Calculated properties

Ti2N2ClBr [Pmm2] was studied in GW (G0W0@PBE), where its calculated bandgap energy equals 1.48 eV. Within HSE06@PBE, LuInTa2O8 [P2, no. 3] (+1.5% biaxial strain in the (001) plane) is found to have a calculated bandgap energy of 5.43 eV. Within PBE+D3(BJ), Cd2PCl [R3m, no. 160] is found to have a calculated bandgap energy of 0.00 eV. Within r²SCAN, NbNO [I4_1md, no. 109] (-1% uniaxial strain along [110]) is found to have a calculated bandgap energy of 1.39 eV. Measurements on NbNO (P21/c) find a band gap of 2.1 eV (film).